First-principles data

At the GGA-PBEsol level, FeSi2 [P4/mmm] shows a D(E) averaged from about 0.4 eV below to about 0.4 eV above EF of 0.369 states/eV per atom.
At the GGA-PBE level, the (111) surface of W3Ni [Pm-3m] (4.5 Å film) shows a vacuum work function of 4.70 eV.
At the GGA-PBEsol level, the (100) surface of Ta2Se [P4/nmm] (6.7 Å film) shows a D(E) averaged from about 0.2 eV below to about 0.2 eV above EF of 0.875 states/eV per atom.
According to PET-OMat-S (machine-learned potential), Cd1 Hg1 Pb1 S5 Sn2 [I4mm, #107] has a highest zone-center phonon frequency of the computed cell of 247.9 cm-1.
According to GGA-PBE, the (001) face of Co1 Fe1 [P2/c, #13] (8.0 Å film) has a D(E) averaged from about 0.2 eV below to about 0.2 eV above EF of 0.920 states/eV per atom, a spin polarization around the Fermi energy of -62.22 % and a highest spin magnetic moment among all atomic sites of 2.964 Bohr magnetons.
At the r²SCAN level, a freestanding sheet of Mo1 S4 Se2 W2 shows an ionization potential (IP) of 5.77 eV.
At the HSE level, an Al_Sn center (site 1 of 2) in Ge1 N4 Si1 Sn1 [Pm, #6] (1 in 4) shows a calculated max. energy gap near EF of 2.444 eV and a calculated energy separation between the highest filled and lowest empty states of 0.000 eV.
According to GGA-PBE, the (010) face of Ga1 In1 N2 [Pmc21, #26] (17.5 Å film) (remark: doubtful: it includes the strain energy of another functional's geometry) has a specific surface energy of 1.46 J/m^2.
According to GGA-PBEsol, MgSi [P-1] has an atomic volume of 18.6 A^3/atom.
According to GGA-PBEsol, the (11-20) face of Co1 Ni1 O2 [R-3m, #166] (5.6 Å film) has an average nearest-neighbour interatomic distance of 1.795 Å, a slab thickness between the outermost nuclei of 4.065 Å and a min. internuclear distance of 1.768 Å.
At the RPBE level, the (0001) surface of Sn [P63/mmc] (3.8 Å film, hydrogen-capped) shows a calculated smallest direct gap of 0.586 eV. When bulk Sn (Fd-3m) is measured, the band gap is 0 eV (at an unstated temperature).
At the r²SCAN level, half-Heusler MgNiBi [F-43m, #216] shows a D(E) averaged from about 0.2 eV below to about 0.2 eV above EF of 0.493 states/eV per atom and a mean carrier speed at the Fermi energy of 6.677 10⁵ m/s.
At the DFT-LDA level, the (100) surface of In3Ga2As5 [I-4m2] (8.5 Å film) (remark: doubtful: it includes the strain energy of another functional's geometry) shows a specific surface energy of 0.66 J/m^2.
At the GGA-PBEsol level, a Ni_Ir center in Al2 Ir1 Rh1 Ru2 Ti2 [I4mm, #107] (1 in 4) shows a D(E) averaged from about 0.4 eV below to about 0.4 eV above EF of 0.344 states/eV per atom.
At the PET-OMat-S (machine-learned potential) level, a neutral Ge_Sn center (next to 2 Ge and 2 Sn) in Ge1 Sn3 [P2/m, #10] (32-atom cell, Sn-rich) shows an E_f of 0.07 eV.
At the rev-vdW-DF2 level, a sheet of PdPtSTe [R3m] (3 layers) shows a cleavage energy of 0.68 J/m^2.
At the PET-MAD-S 1.6 (machine-learned potential) level, a neutral C_Se center in C1 Mg1 Pb1 Se1 [R3m, #160] (28-atom cell, from the pure elements) shows an E_f of 4.14 eV.
According to PBE+D3(BJ), a freestanding sheet of S1 Te1 W1 [P-3m1, #164] (2 layers) has a cleavage energy of 0.71 J/m^2.
At the rev-vdW-DF2 level, the (001) face of As1 Mn1 [Pnma, #62] (8.9 Å film) (remark: doubtful: it includes the strain energy of another functional's geometry) shows a specific surface energy of 1.63 J/m^2.
At the r²SCAN level, a neutral Al interstitial in Ga5AlN4As2 [P3m1] (36-atom cell) shows a max. displacement of host atoms of 1.761 Å.
According to GGA-PBEsol, O3 Sn1 Zn1 [C2/m, #12] has a lattice constant a of 11.12 Å, a lattice parameter b of 3.218 Å and a unit cell dimension c of 8.183 Å.
According to GGA-PBEsol, C substituting for N in Cu3NF3 [Pm-3m] (1 in 4) (remark: doubtful: the average over energy may be far from the value at the Fermi level itself, and can even change the other way) has a D(E) averaged from about 0.4 eV below to about 0.4 eV above EF of 0.564 states/eV per atom.
At the GGA-PBEsol level, the (010) face of C1 Ge1 Si3 [Cm, #8] (3.5 Å film) shows an average nearest-neighbour interatomic distance of 1.964 Å, a slab thickness between the outermost nuclei of 3.825 Å and a min. internuclear distance of 1.782 Å.
According to PET-OMat-S+D3(BJ) (machine-learned potential), Nb1 O5 Ta1 [Pm, #6] has an atomic volume of 14.1 A^3/atom.
According to r²SCAN, As1 In4 Sb3 [Amm2, #38] has an atomic volume of 33.6 A^3/atom.
At the PBE+D3(BJ) level, rhombohedral ZnIn2S4 shows an atomic volume of 22.7 A^3/atom. When it is measured, the volume is 22.65 Å³/atom (diffraction).
According to r²SCAN, a neutral V_Li center (site 2 of 2) in Li1 O1 [P-62m, #189] (36-atom cell, Li-rich) (remark: doubtful: it includes the strain energy of another functional's geometry) has an E_f of 3.72 eV.
According to PET-MAD-S 1.6+D3(BJ) (machine-learned potential), Bi4 Se3 Te3 [R-3m, #166] (remark: doubtful: the cell and its end members may not have kept one structure) has a mixing energy relative to Bi2Te3 and Bi2Se3 in the R-3m structure of 5.552 meV per atom.
According to PBE+D3(BJ), Ga1 In1 Se1 Te1 [R3m, #160] has an atomic volume of 29.4 A^3/atom.
At the r²SCAN level, a Zr_Hf center (4-fold site) in C1 Hf4 N2 [I-4m2, #119] (1 in 20) shows a D(E) averaged from about 0.4 eV below to about 0.4 eV above EF of 0.457 states/eV per atom.
At the GGA-PBEsol level, CuNiAl2 [P4/mmm] shows a D(E) averaged from about 0.4 eV below to about 0.4 eV above EF of 0.251 states/eV per atom.
At the GGA-PBE level, Cd1 S4 Se1 Zn4 [R3m, #160] (remark: doubtful: it includes the strain energy of another functional's geometry) shows a formation energy from the elements of -0.76 eV atom⁻¹.